DFT results

AuBi₂Ca (space group P4/nmm, no. 129) / PBEsol / ΔH_f: -0.50 eV atom⁻¹
IrMgSn (space group P4/nmm, no. 129) / MACE-MPA-0 (machine-learned potential) / polycrystalline shear modulus in the Voigt-Reuss-Hill approximation: 26.00 GPa / Young's modulus E in the Hill approximation: 70.41 GPa / C11: 130.1 GPa / C12: 28.11 GPa / C13: 62.29 GPa / C33: 184.9 GPa
B-V2O5 (space group C2/c), Ni substituting for V, 1 in 8 / AM05 / net μ_spin per cell: 1 μB / largest local spin magnetic moment μ_spin: 0.798 μB
Cu₅ScY₄ (space group P4/mmm, no. 123), (110) slab, 9.6 Å film / PET-MAD-S 1.6 (machine-learned potential) / surface formation energy: 1.07 J/m^2
AlNiPdTi (space group F4̄3m, no. 216), (110) slab, 6.4 Å film / vdW-DF-cx / electron work function: 3.99 eV
2H-CSi (space group P6₃mc, no. 186) / vdW-DF3-opt1 / cell volume per atom: 10.5 Å³ per atom; vs experiment: volume 10.34 Å³/atom (diffraction)
BeS₃Zn₂ (space group Imm2, no. 44) / r2SCAN / lattice constant a: 3.675 Å / b: 11.04 Å / unit cell dimension c: 5.240 Å
C₂N₅Zr₇ (space group C2/m, no. 12), neutral V_Zr (site 3 of 4), 42-atom cell / r²SCAN+SOC / average DOS within approximately ±0.4 eV of the Fermi level: 0.226 states/eV per atom